orthorhombic C2HgN2O2 [Cmce], pressurized to 4.5 GPa by GLLB-SC → calculated Eg^dir 5.846 eV [expt.: C2HgN2O2 (Cmce) at ambient pressure: optical gap = 4.4 eV (optical measurement)]
vacancy-ordered double perovskite SnRb2Cl6 by BLYP → calculated Eg^dir 2.295 eV [expt.: optical gap = 4.42 eV (powder, diffuse reflectance)]
triclinic Cd2AuAg3O8 [P-1], under biaxial strain of -3.6% in the (010) plane, other dimensions fixed by hybrid DFT (HSE06) → calculated Eg^dir 2.164 eV
Cu2ZnGeSe4 [Pmn21], +0.8% biaxial strain in the (100) plane by hybrid DFT (HSE06) → calculated Eg^dir 0.939 eV [expt.: unstrained Cu2ZnGeSe4 (I-4): band gap = 1.38 eV (powder, diffuse reflectance)]
trigonal Zn3Cd3Se5Te [P3m1], +1.6% biaxial strain parallel to (0001) by MS-PBEl → calculated Eg^dir 0.790 eV
cubic Si3As4 [P-43m], -1.5% [111] uniaxial strain by PBE0 → calculated Eg^dir 1.587 eV
monoclinic Re2HfS3Se2Te [Cm] by optB88-vdW → calculated Eg^dir 0.838 eV
trigonal SnIn2MgO6 [P-3m1] by evGW0@r²SCAN → calculated Eg^dir 1.786 eV, median of the optical transition energies 9.242 eV
monoclinic C26H20N2O4Se4 [C2/c], at the lattice parameters of C26H20N2O4S4 by HSE06+D3(BJ) → calculated Eg^dir 1.671 eV
wurtzite ZnSe [P63mc], -2.25% uniaxial strain along [1-100], other dimensions held by HISS → calculated Eg^dir 2.925 eV, reciprocal of the direction-averaged inverse hole effective mass 0.382 m₀, E(ε) − E(0) 4.096 meV/atom, σ (uniaxial, tension positive) -2.603 GPa [expt.: unstrained ZnSe (phase not stated): hole mass = 0.6 m_e (300 K, zincblende and wurtzite not distinguished); unstrained ZnSe (wurtzite, P63mc): band gap = 2.8 eV (0 K, direct)]
triclinic C16H4F6P2Se2 [P-1] by r²SCAN+D3(BJ) → calculated Eg^dir 1.679 eV
Ca2BiSbO6 [C2/m], on the lattice of Ba2BiSbO6 by LAK → calculated Eg^dir 2.999 eV
stishovite (SiO2) [P4_2/mnm] by hybrid DFT (HSE06) → calculated Eg^dir 7.771 eV, energy per atom referenced to the Pa-3 structure -402.6 meV/atom [expt.: optical gap = 8.75 eV (single crystal, 290 K, optical absorption threshold)]
cubic RhPbRbF6 [F-43m], at the lattice parameters of RbBaRhF6 by hybrid DFT (HSE06) → calculated Eg^dir 3.849 eV
orthorhombic Be2Cd3Se5 [Imm2] by hybrid DFT (HSE06) → calculated Eg^dir 2.204 eV
bcc Ar, pressurized to 6 GPa by WC → calculated Eg^dir 9.187 eV [expt.: Ar (fcc, Fm-3m) at ambient pressure: band gap = 14.2 eV]
orthorhombic C7Cl9N [Fdd2] by vdW-DF-cx → calculated Eg^dir 3.433 eV
triclinic C6H2B2Cl2S4 [P-1], pressurized to 2 GPa by HSE06+D3 → calculated Eg^dir 3.753 eV
monoclinic ordered RbK0.5Na0.5CuSb [Pm], at the lattice parameters of Rb2KNaCu2As2 by PBEsol0 → calculated Eg^dir 2.567 eV
B1 MgS by SCAN → calculated Eg^dir 4.664 eV
hexagonal HgP2 [P6_3/mmc] by r²SCAN+rVV10 → calculated Eg^dir 0.427 eV
trigonal ordered GaSe0.625S0.375 [P3m1], pressurized to 0.5 GPa by GW (G0W0@r²SCAN) → calculated Eg^dir 2.354 eV
orthorhombic Cu4BaSe3 [Cmcm], under biaxial strain of +3% in the (100) plane, other dimensions fixed by hybrid DFT (HSE06) → calculated Eg^dir 0.795 eV
CuAu-ordered GaP0.5As0.5 by LAK → calculated Eg^dir 1.711 eV [expt.: GaP0.5As0.5 (alloy, F-43m): smallest direct gap = 2.04 eV (polycrystal, 1e+17 carriers per cm³, 300 K, electroreflectance)]